Simulation summary

Calculations on orthorhombic AgCNS in Pnnm (+2% uniaxial strain along [001]) with HSE06 yield a computed bandgap of 3.57 eV. Experiment gives AgCNS (C2/c) a band gap of 3.4 eV (powder, nanostructure, diffuse reflectance). Calculations on CTe₂ in P4₂/mnm, No. 136 with DD-PBE0+SOC yield a computed bandgap of 1.26 eV.